DFT results

PBE predicts that Al in Fm-3m (+0.5% uniaxial strain along [110]) has a density of states within about 0.2 eV of the Fermi energy of 0.385 states/eV per atom, an average Fermi velocity of 14.92 10⁵ m/s, an intraband plasma frequency ωp (isotropic average) of 12.44 eV and a ρ0λ averaged over transport directions of 5.014 10⁻¹⁶ Ω m². In the lab, unstrained Al (Fm-3m) shows a plasma energy of 15.2 eV (from fit of measured dielectric function to free-electron model, optical) and a product of resistivity and mean free path of 7.6 10⁻¹⁶ Ω m² (single crystal, by Fuchs' model, residual resistivity against thickness).
PBEsol gives PbHg2 in P6/mmm, no. 191 (with the lattice vectors of NaHg2) a density of states within about 0.2 eV of the Fermi energy of 0.355 states/eV per atom and an average Fermi velocity of 10.61 10⁵ m/s.
r2SCAN gives B2 AuZn in Pm-3m, no. 221 (uniaxial [111] strain of +1%) a density of states within about 0.2 eV of the Fermi energy of 0.223 states/eV per atom, an average Fermi velocity of 15.86 10⁵ m/s, an intraband plasma frequency ωp (isotropic average) of 9.740 eV, a basal-plane Drude plasma energy ħω_p of 9.725 eV, a ħω_p,c of 9.769 eV and a ρ0λ averaged over transport directions of 8.139 10⁻¹⁶ Ω m².
PBEsol gives Ti2VCN2 in I4/mmm, no. 139 a density of states within about 0.2 eV of the Fermi energy of 0.398 states/eV per atom, a GH of 203.2 GPa, an E_VRH of 498.1 GPa, an elastic stiffness c11 of 598.9 GPa, an elastic stiffness c12 of 229.2 GPa and an elastic stiffness c13 of 124.7 GPa.